{"formula": "trigonal strontium zinc niobate(0001) surface", "sg": "P-3m1", "xc": "r2SCAN", "remark": "perhaps lowered by a distortion", "surface energy γ [J/m^2]": 1.1}
{"formula": "LiLaSe2", "sg": "P21/c", "xc": "r2SCAN", "rigidity modulus [GPa]": 28, "elastic modulus [GPa]": 71}
{"formula": "rhombohedral Sb8S3", "sg": "R-3m", "xc": "r2SCAN+D4", "incompressibility [GPa]": 35}
{"formula": "orthorhombic LiLa3Ga10", "sg": "Pmmm", "xc": "r2SCAN+rVV10", "incompressibility [GPa]": 73}
{"formula": "monoclinic GeSiS3", "sg": "P2_1/c", "xc": "r2SCAN", "density [g cm⁻³]": 2.65, "E_compound − E_competing phases [meV atom⁻¹]": 32, "energy of cohesion [eV per atom]": 4.03}
{"formula": "cubic Hf7TiSn8F48", "sg": "Fm-3m", "xc": "r2SCAN0", "E_form [eV per atom]": -3.4}
{"formula": "monoclinic LiCa7V8O16", "sg": "C2/m", "xc": "HSE06", "volume [Å³ per atom]": 11}
{"formula": "ZrTi3N", "sg": "Cm", "xc": "r2SCAN", "net spin moment [Bohr magnetons per atom]": 0.0}
{"formula": "stannite Cu2HgGeTe4", "sg": "I-42m", "xc": "r2SCAN", "minimum site-exchange energy of two unlike atoms [eV]": 0.25}
{"formula": "monoclinic CsI4", "sg": "P2_1/c", "xc": "G0W0 from r2SCAN (with r2SCAN's spin-orbit coupling added)", "minimum vertical band gap from one-shot GW with spin-orbit coupling [eV]": 3.03, "computed energy difference between the lowest direct and fundamental quasiparticle gaps (G₀W₀ including spin–orbit coupling) [eV]": 0.02}
{"formula": "SrCo2Nb2O8", "sg": "I41/acd", "xc": "r2SCAN+U", "volume [Å³ per atom]": 13}
{"formula": "hexagonal CaNi2Si", "sg": "P6_3/mmc", "xc": "LDA", "volume [Å³ per atom]": 16, "measured": "volume = 17.16 Å³/atom (diffraction)"}